Simulation summary

With r²SCAN, we obtain for Ni$_3$Pt$_4$B$_2$ (#12) an average volume per atom of 12 A^3/atom.
With r²SCAN, we obtain for La$_2$Pd$_3$Zn (#69) an average volume per atom of 23 A^3/atom.
Calculations on Rb$_4$U$_3$NpO$_{12}$ (#229) with r2SCAN+U yield an average volume per atom of 16 A^3/atom.
With r2SCAN+rVV10, we obtain for SrY$_2$Se$_3$ (#71) an average volume per atom of 25 A^3/atom.
Calculations on Ba$_2$As$_3$O$_6$Br (#11) with r²SCAN yield an average volume per atom of 20 A^3/atom.
With r2SCAN+U+rVV10, we obtain for Fe$_2$GaCl$_8$ (#8) an average volume per atom of 25 A^3/atom.
Calculations on NaAlOS (#26) with r²SCAN yield an average volume per atom of 18 A^3/atom.
Calculations on Sr5Pt19 (R-3m) with r²SCAN yield an average volume per atom of 19 A^3/atom.
Calculations on Li$_5$Hg$_3$ (#65) with r²SCAN yield an average volume per atom of 17 A^3/atom.
With r²SCAN, we obtain for Ta$_2$CrFe (#225) an average volume per atom of 14 A^3/atom.
Calculations on RbBeInBr4 (P21/m) with r2SCAN+rVV10 yield an average volume per atom of 31 A^3/atom.
Calculations on Cu8SiSe6 (Pmn21) with r²SCAN yield an average volume per atom of 18 A^3/atom. Experimentally, it has a volume of 17.93 Å³/atom (diffraction).